Simulation summary

orthorhombic SnAu2CO in Amm2
functional: DFT (PBEsol)
volume: 15.8 Å³/atom

orthorhombic ZnCdMg2O4 in Pmm2
functional: MACE-MPA-0 (machine-learned potential)
volume: 10.9 Å³/atom

orthorhombic Sn8CuPd in C222
functional: DFT (PBE)
volume: 24.8 Å³/atom

trigonal Hf3CN2 in P-3m1, biaxially strained by -1.6% in the (0001) plane
functional: PET-MAD-S 1.6 (machine-learned potential)
volume: 11.7 Å³/atom

cubic TiBaO3, uniaxially strained by -3% along [111]
functional: PET-OMAD-S (machine-learned potential)
volume: 12.3 Å³/atom
expt.: unstrained TiBaO3 (Pm-3m): volume 12.89 Å³/atom (diffraction)

rhombohedral TiMg2GeO6 in R3
functional: PET-OMat-S (machine-learned potential)
volume: 10.3 Å³/atom

LaBiIn2O6 in P-3m1, -2.4% biaxial strain in the (0001) plane
functional: DFT (PBEsol)
volume: 15.0 Å³/atom

monoclinic ordered Ga0.5Al0.5P in Pm, Pm-ordered, unlike-pair fraction 56%
functional: PET-MAD-S 1.6 (machine-learned potential)
volume: 20.4 Å³/atom